First-principles data

[MACE-MPA-0 (machine-learned potential)] CMnNa₃O₇P [P2₁/m, no. 11]: V/N = 13 Å^3/atom [experiment: volume 12.01 Å³/atom (300 K, diffraction)]
[MACE-MPA-0 (machine-learned potential)] FeMnNi₆ [P4/mmm, no. 123], (001) biaxial strain, ε = -0.8%: strain energy per atom = 1.384 meV atom⁻¹, average in-plane stress (σxx + σyy)/2 (tensile > 0) = -2.507 GPa
[TPSS] C₃Ge₂PbSi₄ [R3m, no. 160] (remark: doubtful: it includes the strain energy of another functional's geometry): heat of formation = 0.1 eV per atom
[r²SCAN+D4] Sb [Im-3m]: elastic Debye temperature θD = 210.3 K [experiment: Sb (R-3m): Debye temperature 204 K (calorimetric, heat capacity fit)]
[PBEsol] Li₅O₅Sb [C2/m, no. 12]: lowest ω_opt(Γ) (< 0 if imaginary) = 174.3 cm-1, relative permittivity εr (electronic contribution, averaged over directions) = 3.288, n_avg (long-wavelength limit, mean over directions) = 1.813
[MACE-MPA-0 (machine-learned potential)] O₃Sc₄Se₃, 2D sheet: heat of formation = -2.5 eV per atom
[PBEsol] ScZnInO4 [R3m]: K0 = 156 GPa
[PBE] CuS [P4₂/mmc, no. 131], at 5 gigapascals (remark: without LO-TO splitting): highest-frequency Γ mode without LO–TO splitting = 354 cm-1 [experiment: CuS (hexagonal covellite, P63/mmc): highest zone-centre phonon 474.6 cm⁻¹ (powder, nanostructure, Raman spectroscopy)]
[HSE06] Mg₂SSe [Ima2, no. 46] (remark: doubtful: it includes the strain energy of another functional's geometry): total-energy difference E − E(ordered P-4m2) = 1.204 meV atom⁻¹
[SevenNet-0 (machine-learned potential)] As₂O₇Os₂ [Fd-3m, no. 227]: heat of formation = -0.8 eV per atom
[r2SCAN] δ′-NbN [P63/mmc]: density of states N(E) averaged over approximately EF ± 0.2 eV = 0.175 states/eV per atom, Fermi velocity averaged over the Fermi surface = 4.578 10⁵ m/s
[HSE06] Al₄AsP₂Sb [R3m, no. 160]: theoretical Eg^dir = 1.410 eV
[PBE] AlO₆Sc₃ [Cm, no. 8], using the Ga₃AlO₆ cell parameters: hole eff. mass (directional harmonic avg.) = 1.776 mₑ
[PBEsol] SnMoS2Se2, sheet: work function φ = 5.4 eV
[PET-OMAD-S (machine-learned potential)] TlIn2 [P6/mmm]: V/N = 27 Å^3/atom
[PBEsol] CaO₄S [Cmcm, no. 63]: theoretical Eg^dir = 5.644 eV
[PBE+U] Ba₂LaMn₂O₇ [I4/mmm, no. 139]: cell parameter a = 3.991 Å, cell length c = 20.89 Å
[r2SCAN] CdO₁₄P₄V₂ [P-1, no. 2]: theoretical gap between occupied and unoccupied bands at the sampled k-points (may overestimate the band gap, reported as 0 below 0.1 eV) = 0.79 eV
[PBE] GaSb [P4/mmm, no. 123]: density of states N(E) averaged over approximately EF ± 0.2 eV = 0.414 states/eV per atom
[rSCAN] Ni₃Ru₃TiW [Pmm2, no. 25]: density of states N(E) averaged over approximately EF ± 0.2 eV = 0.911 states/eV per atom
[PBE+D3(BJ)] H4MgZnO4 [C2/m], -0.75% uniaxial strain along [010]: longest Zn bond length in the first coordination shell = 2.159 Å, average transverse strain = 0.191 %
[r2SCAN] CHfNNb [P4/mmm, no. 123]: theoretical electronic band gap = 0.0 eV
[r2SCAN] Hf₂O₆RbSc [Amm2, no. 38], at 7.5 gigapascals: V/N = 13 Å^3/atom
[PBE] GeSi₁₄Sn [P-42m, no. 111], uniaxial strain ∥ [001]: +3%: theoretical electronic band gap = 0.2 eV
[PBEsol] Cd₆S₂Se₃Te [P31m, no. 157] (remark: without LO-TO splitting): highest-frequency Γ mode without LO–TO splitting = 276 cm-1
[PET-OMat-S+D3(BJ) (machine-learned potential)] Al₂InN₇Sc₄ [R3m, no. 160]: V/N = 11 Å^3/atom
[PBE] Hf2S3Se, sheet, +3% uniaxial strain in its plane, at right angles to a shortest lattice vector: electron affinity (EA) = 5.0 eV
[LDA] Ga2STe2 [R3m]: lowest ω_opt(Γ) (< 0 if imaginary) = 15.32 cm-1
[PBEsol] V2AlO4 [I41/amd] (remark: doubtful): density of states N(E) averaged over approximately EF ± 0.4 eV = 0.393 states/eV per atom
[r2SCAN] HfNbTi2Si4 [Pmmm], at 6 GPa: density of states N(E) averaged over approximately EF ± 0.2 eV = 0.494 states/eV per atom
[SevenNet-l3i5 (machine-learned potential)] CrP₄Ta₂W [P3m1, no. 156]: heat of formation = -0.7 eV per atom
[PBE] Mo6AgPt [Pm-3] (remark: doubtful: it includes the strain energy of another functional's geometry): heat of formation = 0.2 eV per atom